First-principles data

With r²SCAN, we obtain for LiC8 in P6/mmm a D_calc of 2.18 g/cm3, an energy relative to the most stable decomposition products of 4 meV per atom, an atomisation energy per atom of 6.96 eV/atom and a DOS at the Fermi level of 0.15 per eV per atom.
Calculations on Zr2HfSrN4 in R3m with Ziman's formula (on r²SCAN's electron-phonon coupling, with PBEsol's spin-orbit correction) yield a temperature coefficient of the phonon-limited resistivity at 300 K (r2SCAN, with any spin-orbit correction) of 0.417 % per K.
Calculations on Al2AgLiTe4 in Pc with harmonic phonons in HSE06 (as a correction to r²SCAN's) yield a wavenumber of the lowest-lying q = 0 optical phonon at the HSE06 level (negative for an unstable mode) of 32 cm⁻¹, an ω_max(Γ) (HSE06, no LO-TO splitting) of 336 cm⁻¹, a lowest phonon frequency at cell-doubling wavevectors (HSE06, negative if imaginary) of 29 cm⁻¹, a HSE06 imaginary soft-mode frequency (most negative value, 0 if none) of 0 cm⁻¹, an upper limit of the phonon spectrum calculated with HSE06 of 348 cm⁻¹ and a mean phonon wavenumber at the HSE06 level of 167 cm⁻¹.
Calculations on Tc5Si3 in P4/mmm with r²SCAN yield a maximum on-site magnetic moment of 0.90 Bohr magnetons, a Js of 0.00 T, a magnitude of the spin polarization at the Fermi level of 0.00 % and an energetic preference for ferromagnetism over the lowest-lying alternative ordering of -32 meV per magnetic atom.
Calculations on ZnTeO4 in P2/c with strained cells' stresses (r²SCAN) yield a longitudinal elastic stiffness given to AMSET of 237 GPa.
With a model fitted to full electron-phonon transport (PBEsol, on bands fitted to HSE06's, with spin-orbit coupling), we obtain for YS2 in C2/m a maximum p-type power factor (direction-averaged, from a model fitted to full matrix elements) of 4.2 μW/(cm K²).
Calculations on Cd2CaP2 in P-3m1 with r²SCAN yield a cell volume per atom of 22 Å^3/atom. Experimentally, it has a volume of 22.28 Å³/atom (diffraction).
Calculations on W3Si2O13 in P-1 with r²SCAN+U yield a D_calc of 5.22 g/cm3 and an energy relative to the most stable decomposition products of 38 meV per atom.
Calculations on the (115) facet of RuFe4Si5 in Pmma (no spin) with GGA-PBEsol yield a surface energy per unit area of 1.9 J m-2.
Calculations on PaInO3 in Pm-3m with HSE yield a net magnetic moment μ of 0.0 μB/atom.
With a fit to the RPA's screening (on r²SCAN's bands), we obtain for Be2AlF7 in C2 a screening parameter of 1.52 Å⁻¹.
Calculations on MgTe9 in C2 (temperature: 600, bands: hse06, carriers: holes, doping: 19) with phonons at Γ and the response to a field (r²SCAN+rVV10) yield a low-frequency dielectric constant used as input to AMSET of 35.4 and a ħω_po of 12 meV.
Calculations on TaScBi2Ba4O12 in P2/m (gap: G0W0) with the Bethe-Salpeter equation (on r²SCAN's bands) yield a BSE binding energy of the lowest singlet exciton of 0.299 eV, a first bright exciton's total oscillator strength of 1.48 per nm³ and a polarization-maximized oscillator strength of the lowest bright excitonic transition of 4.4 per nm³.
Calculations on AlCuSi2P4 in Pc with HSE yield a cell volume per atom of 19 Å^3/atom.
With r²SCAN, we obtain for Ba4La4AlTi7O21N3 in P1 a net magnetic moment μ of 0.0 μB/atom.
With Ziman's formula (on r²SCAN's electron-phonon coupling, with PBEsol's spin-orbit correction), we obtain for HfSc4N5 in Immm a temperature coefficient of the phonon-limited resistivity at 300 K (r2SCAN, with any spin-orbit correction) of 0.528 % per K.
Calculations on Nb2ZrSc3N6 in Cmcm with GGA-PBEsol yield a formation energy per atom of -1.9 eV/atom.
Calculations on Mg2SeS in R-3m with r²SCAN+rVV10 yield a shear elastic modulus of 53 GPa and a Young's modulus E of 128 GPa.
Calculations on In7Se2S7 in P3m1 with r²SCAN+rVV10 yield a shear elastic modulus of 17 GPa and a Young's modulus E of 45 GPa.
Calculations on In2AgNaSe4 in R-3m with r²SCAN yield a D_calc of 6.03 g/cm3, an energy relative to the most stable decomposition products of 32 meV per atom and an atomisation energy per atom of 3.10 eV/atom.
Calculations on the (001) facet of CuK3O2F2 in Immm with r²SCAN+rVV10 yield a surface energy per unit area of 0.4 J m-2.
With r²SCAN, we obtain for Zr3N4 in Pnma a calculated min. direct gap of 1.46 eV. Measurements on Zr3N4 (cubic (c-Zr3N4), I-43d) find a band gap of 1.6 eV.
Calculations on VTiCrO6 in P42nm with r²SCAN+U yield a formation energy per atom of -2.6 eV/atom.
Calculations on BeSiB2N4 in I-42m with r²SCAN yield a shear elastic modulus of 267 GPa and a Young's modulus E of 620 GPa.
With r²SCAN, we obtain for the (10-12) facet of Ni2CoMn3 in P-3m1 a vacuum work function of 4.4 eV.
Calculations on GaAl2Sb3 in I-4m2 (temperature: 300) with Boltzmann equation in r²SCAN+rVV10 yield a mean phonon thermal conductivity κph at 300 K calculated using r2SCAN with van der Waals corrections of 37.9 W/(m·K), a minimum over directions of the lattice thermal conductivity κl at 300 K from r2SCAN Boltzmann transport of 31.46 W/(m·K), a ratio of maximum to minimum directional lattice thermal conductivity at 300 K from the Boltzmann transport equation with the r2SCAN functional of 1.31, a mean ratio of phonon line width to phonon frequency at 300 K (DFT-BTE, r2SCAN) of 0.37 % and a wave-like tunneling fraction of the lattice thermal conductivity at 300 K from the Boltzmann transport equation with r2SCAN of 0.15 %.
Calculations on SnCs2Te3 in P-1 (temperature: 300) with Boltzmann equation in the hybrid HSE06 yield a phonon ⟨Γ/ω⟩ at 300 K (HSE06, BTE) of 9.39 %.
Calculations on TiZrZn2N4 in Pmc21 with r²SCAN yield a maximum thickness-mode coupling k_t² for longitudinal bulk acoustic waves of 8.8 %, a highest longitudinal piezoelectric charge constant of 18.4 pC/N, an e33,max of 1.62 C m⁻², a highest e31,f of a substrate-clamped film of 1.48 C m⁻², a highest longitudinal piezoelectric g constant of 102.1 mV m/N and a maximum energy harvesting figure of merit e31,f²/ε of 13.7 GPa.
With r²SCAN, we obtain for Cu2SiS3 in Imm2 a D_calc of 3.99 g/cm3, an energy relative to the most stable decomposition products of 17 meV per atom and an atomisation energy per atom of 4.09 eV/atom. In experiments on Cu2SiS3 (wurtzite, P63mc), the density is 3.81 g/cm³ (300 K, high-temperature allotrope).
Calculations on YAsO3 in P21/c with r²SCAN+rVV10 yield a bulk elastic modulus of 102 GPa.
Calculations on HgCu2SiTe4 in Pmn21 with HSE yield a calculated VBM–CBM gap of 0.9 eV.
Calculations on V7SbO20 in P1 with derived from perturbation theory for the dielectric response (r²SCAN) yield a maximum refractive index n over all polarization directions of 2.54 and a largest principal Born effective charge of V of 10.21 e.